InGa4Sb5 in I-4m2
functional: r²SCAN
a-axis lattice constant: 4.394 Å
unit cell dimension c: 31.14 Å
crystallographic density Dx: 5.538 g cm⁻³
average nearest-neighbor distance ⟨dNN⟩: 2.679 Å

GaSeI in C2/m, No. 12
functional: r2SCAN+D3(BJ)
a-axis lattice constant: 15.07 Å
length of lattice vector b: 3.918 Å
unit cell dimension c: 7.072 Å
crystallographic density Dx: 4.784 g cm⁻³
average nearest-neighbor distance ⟨dNN⟩: 2.477 Å
mean bond length at the Ga site for 4-fold coordination: 2.477 Å
expt.: GaSeI (phase not stated): density 4.23 g/cm³

AlB4N3P2 in Cm, No. 8
functional: PBEsol
a-axis lattice constant: 10.31 Å
length of lattice vector b: 2.734 Å
unit cell dimension c: 7.511 Å
crystallographic density Dx: 3.323 g cm⁻³
average nearest-neighbor distance ⟨dNN⟩: 1.663 Å
conventional-cell β: 124.7 deg

ordered Sc0.5Al0.5N in R3m, No. 160, (0001) in-plane biaxial strain of +3%
functional: r²SCAN
a-axis lattice constant: 3.356 Å
unit cell dimension c: 15.98 Å
crystallographic density Dx: 3.194 g cm⁻³
average nearest-neighbor distance ⟨dNN⟩: 1.966 Å
shortest N–neighbor distance in the first coordination shell: 1.887 Å
d_max from N to its first coordination shell: 2.136 Å

HgZn2S3 in Cm, No. 8
functional: HSE06
a-axis lattice constant: 6.824 Å
length of lattice vector b: 3.939 Å
unit cell dimension c: 10.02 Å
crystallographic density Dx: 5.414 g cm⁻³
average nearest-neighbor distance ⟨dNN⟩: 2.380 Å
mean bond length at the Zn site for 4-fold coordination: 2.378 Å

GaAlBiSb in Cc
functional: r²SCAN
a-axis lattice constant: 8.848 Å
length of lattice vector b: 8.848 Å
unit cell dimension c: 7.658 Å
crystallographic density Dx: 5.800 g cm⁻³
average nearest-neighbor distance ⟨dNN⟩: 2.688 Å
conventional-cell β: 125.3 deg

RbAgBr2 in R-3m
functional: r²SCAN
a-axis lattice constant: 4.439 Å
unit cell dimension c: 21.99 Å
crystallographic density Dx: 4.688 g cm⁻³
average nearest-neighbor distance ⟨dNN⟩: 3.060 Å

LaAuS2 in P21/m, No. 11, under uniaxial strain of +1.2% in the [100] direction
functional: PBEsol
a-axis lattice constant: 4.499 Å
length of lattice vector b: 5.561 Å
unit cell dimension c: 9.980 Å
crystallographic density Dx: 5.445 g cm⁻³
average nearest-neighbor distance ⟨dNN⟩: 2.582 Å
shortest La–neighbor distance in the first coordination shell: 2.859 Å

Cd3Zn3S2Se4 in P3m1, No. 156, under uniaxial strain of -0.8% in the [1-100] direction
functional: HSE06
a-axis lattice constant: 4.092 Å
unit cell dimension c: 20.41 Å
crystallographic density Dx: 5.096 g cm⁻³
average nearest-neighbor distance ⟨dNN⟩: 2.478 Å
shortest Cd–neighbor distance in the first coordination shell: 2.532 Å
d_max from Cd to its first coordination shell: 2.655 Å

Ge3Si2C in I-4m2, No. 119, (001) in-plane biaxial strain of +1%
functional: r²SCAN
a-axis lattice constant: 3.734 Å
unit cell dimension c: 15.71 Å
crystallographic density Dx: 4.339 g cm⁻³
average nearest-neighbor distance ⟨dNN⟩: 2.250 Å
shortest C–neighbor distance in the first coordination shell: 2.151 Å
d_max from C to its first coordination shell: 2.151 Å

CCl2F2 in Fdd2, No. 43, at a pressure of 3 GPa
functional: r2SCAN+D3(BJ)
a-axis lattice constant: 9.533 Å
length of lattice vector b: 13.86 Å
unit cell dimension c: 4.893 Å
crystallographic density Dx: 2.484 g cm⁻³
average nearest-neighbor distance ⟨dNN⟩: 1.500 Å
shortest F–neighbor distance in the first coordination shell: 1.335 Å
expt.: CCl2F2 (Fdd2): a = 10.168, b = 14.964, c = 5.1 Å (1.5 K, powder neutron diffraction, on the paper's own axes)

TiPtAu in P4/nmm
functional: r²SCAN
a-axis lattice constant: 3.372 Å
unit cell dimension c: 8.538 Å
crystallographic density Dx: 15.05 g cm⁻³
average nearest-neighbor distance ⟨dNN⟩: 2.695 Å